Computed values

HSE predicts that orthorhombic Ru₃Al₂NiPt₄ in Amm2 (remark: doubtful: it includes the strain energy of another functional's geometry) has a ΔE_f of -0.4 eV per atom.

GGA-PBEsol gives AuCu3-type Al₃Pu (+4.5% biaxial strain parallel to (001), zero out-of-plane strain) (remark: doubtful: the result may have an error that comes from the set-up or the analysis) a largest atomic spin magnetic moment of 4.943 μB.

LDA gives triclinic C₄H₁₀Br₂CuN₁₀ in P1̄ (at 4 gigapascals) (remark: doubtful) a harmonic mean of the directional hole effective masses of 4.563 mₑ.

HISS gives monoclinic Bi₃Au₃Te₅Se in Cm (remark: doubtful: the cells may differ in a second way, such as a distortion that only some of them made, so their differences needn't come from the stated change) a computed minimum direct energy gap of 1.142 eV.

GGA-PBEsol predicts that hexagonal PtHfGe in P6₃mc has a polycrystalline shear wave velocity of 2.137 km s⁻¹ and an elastic Debye temperature θ_D of 275.8 K.

TM predicts that orthorhombic ordered GaSb₀.₅PAs₀.₅ in Pmm2 (remark: doubtful: it includes the strain energy of another functional's geometry) has a ΔE_f of 0.1 eV per atom.

GGA-PBEsol predicts that AuAg in P21/m has a volume per atom of 17 Å3/atom.

r²SCAN+rVV10 gives CuAg3Mo2Te8 in F222 (+2% biaxial strain in the (010) plane, other dimensions held) a strain energy per atom of 4.945 meV/atom and an average in-plane stress (tensile positive) of 1.276 GPa.

r²SCAN predicts that tetragonal Fe₃YBa₂O₈ in P4/mmm (-2.25% equibiaxial strain in (100)) has a density of states within about 0.4 eV of the Fermi energy of 0.192 states/eV per atom, a degree of spin polarisation around E_F of -46.53 %, a largest atomic spin magnetic moment of 4.023 μB and an average in-plane stress (tensile positive) of -4.578 GPa. As measured, unstrained Fe3YBa2O8 (P4/mmm) has an ordered moment of 3.49 μB (for Fe, 295 K, neutron powder diffraction).

r²SCAN gives tetragonal ordered GaP₀.₄As₀.₂Sb₀.₄ in I4̄m2 (-2% equibiaxial strain in (001)) a computed minimum direct energy gap of 0.692 eV.

WC gives orthorhombic FeCu₅ in Cmmm a net magnetic moment μ of 0.5 μB/atom.

PBEsol+D3(BJ) predicts that monoclinic Hg₂MgS₃ in Cc (uniaxial strain ∥ [010]: -2.4%) has a strain energy per atom of 1.585 meV/atom and a uniaxial stress (tension positive) of -0.922 GPa.

HSE predicts that cubic BiIn in Fm3̄m has a density of states within about 0.2 eV of the Fermi energy of 0.577 states/eV per atom and an avg. Fermi velocity v_F of 11.89 10⁵ m/s.

GGA-PBEsol predicts that rhombohedral ordered Hf₀.₇₅Ti₀.₂₅Fe₂ in R3m (+0.75% equibiaxial strain in (101̄0)) (remark: doubtful) has a density of states within about 0.4 eV of the Fermi energy of 0.950 states/eV per atom, a degree of spin polarisation around E_F of -11.50 %, a largest atomic spin magnetic moment of 1.781 μB, a strain energy per atom of 1.512 meV/atom and an average in-plane stress (tensile positive) of 2.409 GPa.

GGA-PBEsol predicts that triclinic ordered InSn₀.₅Ge₀.₅Te₂ in P1 has a crystallographic density D_x of 6.713 g cm⁻³, a mean nearest-neighbor separation of 3.021 angstrom, a lattice constant a of 8.643 angstrom, a lattice parameter b of 8.655 angstrom and a c of 11.48 angstrom.

GGA-PBEsol gives Ta2Nb5 in I4/mmm a density of states within about 0.2 eV of the Fermi energy of 1.439 states/eV per atom.

MACE-MPA-0 (machine-learned potential) gives DyHO2 in P21/m a volume per atom of 11 Å3/atom.

HSE predicts that rhombohedral NiBaF₆ in R3̄m (+3% equibiaxial strain in (0001)) has a computed minimum direct energy gap of 4.035 eV, a harmonic mean of the directional hole effective masses of 3.922 mₑ, a strain energy per atom of 5.129 meV/atom and an average in-plane stress (tensile positive) of 2.194 GPa.

r²SCAN gives NbNi2Al5 in I4/mmm a lattice constant a of 3.946 angstrom, a c of 14.18 angstrom, a crystallographic density D_x of 5.194 g cm⁻³ and a mean nearest-neighbor separation of 2.492 angstrom.

GGA-PBEsol predicts that tetragonal Au₂Sc₃Mg in P4/mmm has a ΔE_f of -0.6 eV per atom.

r²SCAN predicts that tetragonal IrTi₈ in I4/mmm (at 8 gigapascals) has a ΔV/V of -5.312 %.

GGA-PBEsol predicts that monoclinic Al₃Y₂LaO₉ in Cm (remark: doubtful) has a conduction-band effective mass of 1.10 mₑ.

r²SCAN gives orthorhombic MgCr₂VB₄ in Pmmm a crystallographic density D_x of 4.968 g cm⁻³, a mean nearest-neighbor separation of 1.988 angstrom, a lattice constant a of 2.940 angstrom, a lattice parameter b of 2.971 angstrom, a c of 8.512 angstrom and a ⟨d_NN⟩ (Mg site, 2-fold coordination) of 2.409 angstrom.

GGA-PBEsol predicts that MnTeS2 in R-3m (-1% biaxial strain in the (0001) plane) has a volume per atom of 19 Å3/atom.

GGA-PBEsol gives cubic Pb₃GeO₅ in P4̄3m a harmonic mean of the directional hole effective masses of 0.708 mₑ.

GLLB-SC gives monoclinic ordered In₀.₆Al₀.₃Ga₀.₁P in Pm (-3% equibiaxial strain in (100)) a computed E_gap of 1.9 eV.

GGA-PBEsol predicts that Sr2MnWO6 in P21/c (+2.4% biaxial strain in the (100) plane) (remark: not the ground state) has a net magnetic moment μ of 0.5 μB/atom.

HSE12s gives tetragonal Ir₆AgNi in P4/mmm (in the unit cell of PtAgIr₆) a computed E_gap of 0.0 eV.

AM05 predicts that monoclinic Ru₆AgNi in P2/m (remark: doubtful: it includes the strain energy of another functional's geometry) has a ΔE_f of 0.2 eV per atom.

r²SCAN+D3(BJ) gives trigonal CaAt₂ in P3̄m1 a G_Hill of 7.36 GPa, a VRH Young's modulus of 18.64 GPa, an elastic constant C11 of 29.91 GPa, an elastic constant C12 of 8.28 GPa and an elastic constant C13 of 6.91 GPa.

SevenNet-0 (machine-learned potential) gives trigonal Ag₃CeSb₂ in P3̄m1 a volume per atom of 23 Å3/atom.

rVV10 gives monoclinic PtSnZrSe₃Te₃ in Cm (+1.6% equibiaxial strain in (100)) a density of states within about 0.4 eV of the Fermi energy of 0.319 states/eV per atom, a strain energy per atom of 3.983 meV/atom and an average in-plane stress (tensile positive) of 1.450 GPa.